DFT results

Task: estimate the DFT (LDA) result for GaAlTiCd (Pmmm, No. 47) (1/1 SL).
Answer: DOS near E<sub>F</sub> (about ±0.4 eV) 0.402 states/eV per atom, Voigt–Reuss–Hill shear modulus 69.08 GPa, Hill Young's modulus E<sub>H</sub> 172.7 GPa, Hill-averaged Poisson ratio 0.250, longitudinal sound velocity v<sub>l</sub> (polycrystalline) 5.562 km s⁻¹ and S-wave velocity of the polycrystalline material 3.212 km s⁻¹

Task: estimate the hybrid DFT (HSE06) result for Co<sub>2</sub>RuFeSc<sub>8</sub> (P2<sub>1</sub>2<sub>1</sub>2, No. 18) (2/2 SL).
Answer: cell volume per atom 18.9 Å³ per atom

Task: estimate the SOGGA result for TaNbPd6 (P21/m) (2 + 2 superlattice).
Answer: DOS near E<sub>F</sub> (about ±0.4 eV) 0.547 states/eV per atom

Q: What does r²SCAN+D3(BJ) give for ordered BaGa<sub>3</sub>Si<sub>0.5</sub>Ge<sub>0.5</sub> (Amm2, No. 38) (1/1 SL) (remark: doubtful)?
A: The DOS near E<sub>F</sub> (about ±0.4 eV) is 0.220 states/eV per atom.

Q: What does PET-OMat-S (machine-learned potential) give for PtNiSrGe (P2/c, No. 13) (2/2 SL)?
A: The cell volume per atom is 21.2 Å³ per atom.

In experiments on GaCoRhMn (alloy, Fm-3m), the saturation moment per atom is 0.8475 μB (5 K, SQUID magnetometry).
Task: estimate the SOGGA result for GaCoRhMn (F-43m, No. 216).
Answer: net spin moment 1.02 μB/atom

Task: estimate the DFT (PBEsol) result for La2Pd4Sb2AsP (P21/m) (2 + 2 superlattice).
Answer: enthalpy of formation -0.99 eV/atom

Task: estimate the DFT (r2SCAN) result for MgCa<sub>3</sub>C (Pm-3m, No. 221).
Answer: DOS near E<sub>F</sub> (about ±0.4 eV) 0.901 states/eV per atom

Q: What does DFT (r2SCAN) give for Ti2ZnN (P63/mmc)?
A: The cell volume per atom is 13.1 Å³ per atom.

Q: What does DFT (PBEsol) give for Ni<sub>2</sub>BC (C2/m, No. 12) (2/2 SL)?
A: The cell volume per atom is 8.0 Å³ per atom.

Q: What does MACE-MPA-0 (machine-learned potential) give for CoMn<sub>3</sub> (P-6m2, No. 187)?
A: The Voigt–Reuss–Hill shear modulus is 86.41 GPa, the Hill Young's modulus E<sub>H</sub> is 227.3 GPa, the single-crystal elastic constant C11 is 327.4 GPa, the single-crystal elastic constant C12 is 164.3 GPa, the single-crystal elastic constant C13 is 106.6 GPa and the single-crystal elastic constant C33 is 437.3 GPa.

Task: estimate the BEEF-vdW result for NiPt<sub>2</sub>PdGe<sub>2</sub> (P3m1, No. 156) (remark: doubtful: it includes the strain energy of another functional's geometry).
Answer: enthalpy of formation -0.32 eV/atom

Q: What does AM05 give for Ge2SnPbC2 (Imm2) (1 + 1 superlattice) (remark: doubtful: the cells may differ in a second way, such as a distortion that only some of them made, so their differences needn't come from the stated change)?
A: The DOS near E<sub>F</sub> (about ±0.4 eV) is 0.270 states/eV per atom.

Q: What does DFT (r2SCAN) give for AgCu2I2Br2 (Cmm2) (1 + 1 superlattice)?
A: The cell volume per atom is 29.7 Å³ per atom.

Q: What does DFT (r2SCAN) give for Ba8PbGeP2 (P4/mmm) (2 + 2 superlattice)?
A: The mass per unit volume is 4.746 g cm⁻³, the average nearest-neighbour interatomic distance is 3.405 Å, the unit-cell parameter a is 5.632 Å, the lattice parameter c is 31.77 Å, the average bond length from Ge to its 8 closest atoms is 3.451 Å and the average bond length from Pb to its 8 closest atoms is 3.567 Å.

Measurements on W (Im-3m) find a volume of 15.85 Å³/atom (298 K, diffraction).
Q: What does PET-OMAD-S (machine-learned potential) give for tungsten?
A: The cell volume per atom is 15.7 Å³ per atom.